| compound | space group | case | method | remark | volume [Å³ per atom] | experiment |
|---|---|---|---|---|---|---|
| Ga₂AlAsSb₂ | P3m1, #156 | (0001)-plane biaxial strain: +1.5% | DFT-LDA | - | 27 | - |
| Ga₂AlSb₃ | Pm, #6 | -1% uniaxial deformation along [001] | r2SCAN meta-GGA | - | 29 | - |
| β-anhydrous magnesium chloride | P-3m1, #164 | - | SevenNet-0+D3(BJ) (machine-learned potential) | - | 23 | volume = 22.68 Å³/atom (diffraction) |
| Cd5HgSe3Te3 | Cm | +1% uniaxial strain along [100] | r2SCAN meta-GGA | - | 32 | - |
| TiW | Cmmm | - | EAM (force field) | - | 17 | - |
| SnSb₂Te₄ | I-4m2, #119 | - | GGA-PBEsol | - | 33 | SnSb2Te4 (R-3m): volume = 31.94 Å³/atom (diffraction) |
| TiPdSi2 | P21/m | - | GGA-PBEsol | - | 15 | - |
| Cu₈O₃S | P-42m, #111 | - | MACE-MPA-0+D3(BJ) (machine-learned potential) | doubtful: it relaxed to a cell whose proportions differ from the given one's by over 8% | 14 | - |
| ZrSiC₂ | P3m1, #156 | - | GGA-PBEsol | - | 13 | - |
| KScTi₂O₆ | P4/mmm, #123 | - | MACE-MPA-0 (machine-learned potential) | - | 12 | - |
| MnVAsSb | P3m1, #156 | P = 4 GPa | GGA-PBEsol | - | 16 | - |
| zinc-blende GaSb | F-43m | +3% uniaxial strain along [001] | MACE-MPA-0 (machine-learned potential) | - | 30 | - |
| ordered AlP₀.₅As₀.₅ | P3m1, #156 | - | PET-OMAD-S (machine-learned potential) | - | 22 | - |
| cubic perovskite caesium lead chloride | - | (001)-plane biaxial strain: -0.8% | SevenNet-0 (machine-learned potential) | - | 37 | unstrained CsPbCl3 (Pm-3m): volume = 35.22 Å³/atom (diffraction) |
| Ti5CN4 | R-3m | - | GGA-PBEsol | - | 9 | - |
| CoV₂ | Fm-3m, #225 | - | GGA-PBE | - | 14 | - |
| Pt₅Ni₃ | Cmm2, #35 | - | EAM (force field) | - | 13 | - |
| 2H-copper(I) aluminate | P6₃/mmc, #194 | - | PET-MAD-S 1.6 (machine-learned potential) | - | 10 | volume = 9.99 Å³/atom (diffraction) |
| Dy2CoGa8 | P4/mmm | - | GGA-PBE | - | 18 | - |
| AgCu2Al2 | R3m | - | GGA-PBEsol | - | 14 | - |
| LiMgPtSn | F-43m | - | optB88-vdW | - | 17 | volume = 16.36 Å³/atom (diffraction) |
| ordered Ga₀.₅In₀.₅BN₂ | P3m1, #156 | - | rev-vdW-DF2 | - | 10 | - |
| chalcopyrite copper indium disulfide | I-42d, #122 | - | GGA-PBEsol | - | 21 | volume = 21.04 Å³/atom (diffraction) |
| ReSTe | P-6m2, #187 | - | rev-vdW-DF2 | - | 21 | ReSTe (F-43m): volume = 21.11 Å³/atom (296 K, diffraction) |